Within HSE06@PBE, the (11-20) surface of YNaOS in P3m1 (4.2 Å film) is found to have a calculated bandgap energy of 3.80 eV.
In the lab, bulk ZnS (4H, P63mc) shows a band gap of 3.85 eV. A (11-20) slab of 4H-ZnS in P63mc (9.6 Å film) was studied in HSE06@PBE, where its calculated bandgap energy equals 3.59 eV.
RuY3 in Pnma was studied in r2SCAN+rVV10, where its calculated bandgap energy equals 0.00 eV.
In the lab, LaLuO3 (Pnma) shows an optical gap of 5.6 eV (at an unstated temperature, on a single crystal). The (100) surface of LaLuO3 in P21/m (11.9 Å film) was studied in TPSS, where its calculated bandgap energy equals 3.49 eV.
Within HSE, an ultrathin sheet of SnGeSb4Se8 is found to have a calculated bandgap energy of 0.69 eV.
Measurements on GaS (hexagonal layered, P63/mmc) find an optical gap of 3.02 eV (few layers, film, 2 layers, UV-visible absorption spectroscopy). Within revPBE+D3(BJ), an ultrathin sheet of beta-GaS (3 layers) is found to have a calculated bandgap energy of 1.95 eV.
In experiments on bulk Cu2O (cuprite, Pn-3m), the band gap is 2.17 eV. Within GGA-PBE, a (1 1 1) slab of cuprite Cu2O (7.3 Å film) is found to have a calculated bandgap energy of 0.60 eV.
Within GGA-PBE, NbTaO5 in P-1 is found to have a calculated bandgap energy of 2.87 eV.
In the lab, bulk Cu (Fm-3m) shows a band gap of 0 eV (a metal, no gap). Within r²SCAN, a (0 0 1) slab of fcc Cu (19.6 Å film) is found to have a calculated bandgap energy of 0.00 eV.
MoW2Si6 in C2/m was studied in DFT-LDA, where its calculated bandgap energy equals 0.00 eV.
AlCl3 in Pm-3m was studied in r²SCAN, where its calculated bandgap energy equals 1.39 eV.
Experimentally, PbSe0.5Te0.5 (alloy, Fm-3m) has a band gap of 0.3 eV (300 K, optical gap). Within HSE03, Pb2SeTe in R-3m is found to have a calculated bandgap energy of 0.67 eV.
In the lab, bulk Al2O3 (θ, C2/m) shows a band gap of 7.4 eV. A (1 0 0) slab of θ-Al2O3 in C2/m (11.6 Å film) was studied in r²SCAN, where its calculated bandgap energy equals 5.28 eV.
Within GGA-PBEsol, B8As3PSb4 in I-4m2 is found to have a calculated bandgap energy of 0.69 eV.
A (11-20) slab of BiSb in R3m (8.9 Å film) was studied in LAK, where its calculated bandgap energy equals 0.21 eV.
A (010) slab of Ta2AsP (about 8 Å thick ({100} on the underlying tetragonal axes), with Bi for the outermost As) was studied in PW91, where its calculated bandgap energy equals 0.00 eV.
Within PBE+D3, a (11-20) slab of HgCdSTe in R3m (8.7 Å film) is found to have a calculated bandgap energy of 0.91 eV.
In experiments on WSSe (P3m1), the optical gap is 1.9 eV (film, 1 layer, 0 K, photoluminescence). An ultrathin sheet of WSSe in P-3m1 (1 layer) was studied in r²SCAN, where its calculated bandgap energy equals 1.94 eV.
Sc2TaNbO8 in P2 was studied in r²SCAN, where its calculated bandgap energy equals 4.18 eV.
Ru6NbTaTi4 in Amm2 was studied in optB88-vdW, where its calculated bandgap energy equals 0.00 eV.
When HfO2 (phase not stated) is measured, the band gap is 5.8 eV. HfO2 in Pbca was studied in GGA-PBE, where its calculated bandgap energy equals 4.01 eV.
Measurements on ZrSiO4 (I41/amd) find a band gap of 6.5 eV (body-centred tetragonal, approximate experimental value). ZrSiO4 in I41/amd was studied in HSE06@PBE, where its calculated bandgap energy equals 6.89 eV.
Ni2Ti2SiGe in P-4m2 was studied in GGA-PBE, where its calculated bandgap energy equals 0.74 eV.
La2OSe2 in Pnma was studied in HSE06@PBE, where its calculated bandgap energy equals 2.69 eV.